Simulation summary

[PET-OMAD-S (machine-learned potential)] In₆NP₂As₃ (P3m1), +2% biaxial strain in (0001), no Poisson relaxation (remark: without LO-TO splitting): highest-frequency Γ mode without LO–TO splitting = 491 cm-1
[LAK] Ag₃AuSe₂ (R-3m): E_f = -0.19 eV atom⁻¹ [experiment: Ag3AuSe2 (I4132): formation enthalpy -77 kJ/mol (at 298 K, by galvanic cell measurements)]